First-principles data

[PBE] CdGeI4, atomically thin sheet: formation energy = -0.6 eV/atom
[HSE06] BaSrSnTiO6 in F-43m, at 5 GPa: calculated smallest direct gap = 4.951 eV
[rev-vdW-DF2] hexagonal B2NAs in P-6m2: volume = 13 Å³/atom
[r2SCAN] rhombohedral thallium arsenic selenide in R3m: volume = 30 Å³/atom; vs lab value: volume 28.50 Å³/atom (diffraction)
[PET-OMat-S (machine-learned potential)] Cs2TlNiF6 in Fm-3m (remark: without LO-TO splitting): highest zone-center phonon frequency = 362 cm-1
[r2SCAN] WSiC2 in Pm: density of states within about 0.4 eV of the Fermi level = 0.320 states/eV per atom
[PBE] ZrO2 in P42/nmc, +3% uniaxial strain along [110] (remark: doubtful): hole mass (harmonic mean over directions) = 1.401 m_e
[PBEsol] orthorhombic ZnGeH6 in Imma (remark: doubtful: it includes the strain energy of another functional's geometry): formation energy = 0.2 eV/atom
[r2SCAN] orthorhombic B5P3As2 in Imm2: volume = 12 Å³/atom
[MACE-MPA-0 (machine-learned potential)] Cu2AsCl in P3m1: volume = 20 Å³/atom
[r2SCAN] Ru2RhCo in Pmm2, +3% biaxial strain in the (001) plane: net magnetic moment = 0.0 μB/atom
[PBE+D3(BJ)] AlB2N2P in Cm, +1% biaxial strain in the (001) plane, other dimensions held: energy relative to the unstrained cell = 1.653 meV/atom, mean in-plane stress, positive in tension = 2.451 GPa
[LDA] Ba2FeMoSe6 in I4/m, at 1.5 GPa (remark: doubtful): net magnetic moment = 0.2 μB/atom
[PBEsol] cubic ReMg4N4 in P-43m, +3% biaxial strain in the (001) plane: net magnetic moment = 0.2 μB/atom
[PBE+D3(BJ)] monoclinic LiH4GaO4 in P2/m: lattice constant a = 4.563 Å, lattice constant b = 3.138 Å, lattice constant c = 5.322 Å, density = 3.153 g/cm³, mean distance to the nearest neighbour = 1.186 Å, β of the conventional cell = 90.84 °
[PBE] Sn2TiS3Se3, atomically thin sheet (remark: doubtful): electron affinity = 6.0 eV